Crystal, Space group, Case, Method, Result, observed
hexagonal delafossite CuYO2, -, "(0001)-plane biaxial strain: +1%, cell clamped out of plane", r²SCAN, "strain-induced change in total energy 2.432 meV/atom; average in-plane normal stress (+ tensile, − compressive) 2.493 GPa", -
tetragonal NiIr5, P4/mmm, -, PBEsol+SOC, electronic DOS in a window of about ±0.2 eV centered on the Fermi energy 1.066 states/eV per atom, -
A15 PtCr3, -, 6 GPa, HSE06, V/N 12 Å^3/atom, PtCr3 (Pm-3n) at ambient pressure: volume 13.03 Å³/atom (diffraction)
RhZnCu4, F-43m, -, vdW-DF-cx, V/N 12 Å^3/atom, -
Fr2BaSrF6, Fm-3m, +2% biaxial strain in the (111) plane, HSE06, unit-cell edge length a 9.963 Å; mass density 5.278 g cm⁻³; average distance from each atom to its closest neighbor 2.637 Å; maximum first-shell Fr–neighbour separation r_max 3.571 Å; strain component in the direction normal to (111) -2.139 %, -
monoclinic ZnCd2PbSe4, Pm, "(001)-plane biaxial strain: +2.4%, cell clamped out of plane", LDA, "computed direct gap Eg,dir 0.958 eV", -
orthorhombic SnSi3CGe3, Pmm2, -, r²SCAN, softest optical mode frequency at q = 0 (negative if unstable) 98.95 cm^-1, -
tetragonal NiRhTi2, P4/mmm, -, r²SCAN, elastic Debye temperature θD 351.7 K, -
orthorhombic AlGaScN3, Imm2, under uniaxial strain of -0.75% in the [010] direction, WC, computed Eg 1.6 eV, -
Ti4RhAu, P4/mmm, -, PBEsol, second-order elastic constant C33 185.9 GPa; second-order elastic constant C44 96.75 GPa; orientationally averaged unscreened plasma frequency 3.377 eV; ab-plane unscreened plasma frequency 3.626 eV; intraband plasma energy for polarisation parallel to the c axis 2.813 eV; ⟨ρλ⟩ (orientational average) 16.57 10⁻¹⁶ Ω m², -
cubic diamond (C), -, under uniaxial strain of -1% in the [110] direction, PET-OMat-S (machine-learned potential), V/N 6 Å^3/atom, "unstrained C (Fd-3m): volume 5.67 Å³/atom (283 K, diffraction)"
cubic V6SiAs, Pm-3, -, HSEsol, electronic DOS in a window of about ±0.2 eV centered on the Fermi energy 0.742 states/eV per atom, -